At the PBEsol level, orthorhombic V$_{2}$W$_{2}$CN$_{3}$ in No. 25 (+2% (001) biaxial strain, out-of-plane dimension fixed) shows a density of states within about 0.2 eV of the Fermi level of 0.311 states/eV per atom, an energy relative to the unstrained cell of 20.51 meV/atom and a mean in-plane stress, positive in tension of 17.36 GPa.
At the PBE level, monoclinic Zr$_{4}$TiN$_{5}$ in No. 12 (+3% (001) biaxial strain, out-of-plane dimension fixed) shows a density of states within about 0.2 eV of the Fermi level of 0.416 states/eV per atom and a mean in-plane stress, positive in tension of 15.16 GPa.
According to PBEsol, Th2SbN2 in I4/mmm (-3% biaxial strain in the (001) plane) has a density of states within about 0.2 eV of the Fermi level of 0.183 states/eV per atom, an energy relative to the unstrained cell of 24.49 meV/atom and a mean in-plane stress, positive in tension of -6.116 GPa.
At the WC level, rhombohedral ZrCoGe$_{2}$Si$_{2}$ in No. 160 (fixed TiCoGe$_{2}$Si$_{2}$ cell) shows a density of states within about 0.2 eV of the Fermi level of 0.279 states/eV per atom.
At the PBE level, HfZrNi6 in P-6m2 shows a density of states within about 0.2 eV of the Fermi level of 0.264 states/eV per atom.
According to PBEsol, hexagonal MoNb$_{2}$CN$_{2}$ in No. 187 has a density of states within about 0.2 eV of the Fermi level of 0.311 states/eV per atom, a Drude plasma energy (mean over directions) of 2.964 eV, a Drude plasma energy (in the basal plane) of 3.513 eV, a resistivity times mean free path, ρλ (mean over directions) of 19.71 10⁻¹⁶ Ω m², a resistivity times mean free path, ρλ (in the basal plane) of 13.98 10⁻¹⁶ Ω m² and a resistivity times mean free path, ρλ (along c) of 109.6 10⁻¹⁶ Ω m².
At the PBE level, tetragonal ZnGeSn$_{2}$N$_{4}$ in No. 82 (-1.6% (001) biaxial strain) shows a density of states within about 0.2 eV of the Fermi level of 0.193 states/eV per atom.
According to rSCAN, rhombohedral TiMo in No. 166 has a density of states within about 0.2 eV of the Fermi level of 1.149 states/eV per atom and a mean Fermi velocity of 4.217 10⁵ m/s.
At the r2SCAN+rVV10 level, FeCoB2 in P21/m shows a density of states within about 0.2 eV of the Fermi level of 0.469 states/eV per atom, a spin polarisation near the Fermi level of -55.30 % and a largest spin moment on one atom of 1.700 μB.
According to WC, Sr2CrWO6 in Fm-3m has a density of states within about 0.2 eV of the Fermi level of 0.148 states/eV per atom, a spin polarisation near the Fermi level of -100 % and a largest spin moment on one atom of 2.207 μB.
According to PBE, GaSb in I-4m2 has a density of states within about 0.2 eV of the Fermi level of 0.404 states/eV per atom, a mean Fermi velocity of 11.86 10⁵ m/s, an energy relative to the zinc blende structure of 189.4 meV/atom, a shear modulus (Hill average) of 19.60 GPa and a Young's modulus (Hill average) of 52.02 GPa. As measured, GaSb (F-43m) has a shear modulus of 34.2 GPa (isotropic average of measured elastic constants). As measured, GaSb (zincblende, F-43m) has a Young's modulus of 88 GPa (isotropic polycrystal average).
According to rev-vdW-DF2, PdAu in R-3m (+2.4% uniaxial strain along [1-100]) (remark: doubtful: the average over energy may be far from the value at the Fermi level itself, and can even change the other way) has a density of states within about 0.2 eV of the Fermi level of 0.681 states/eV per atom.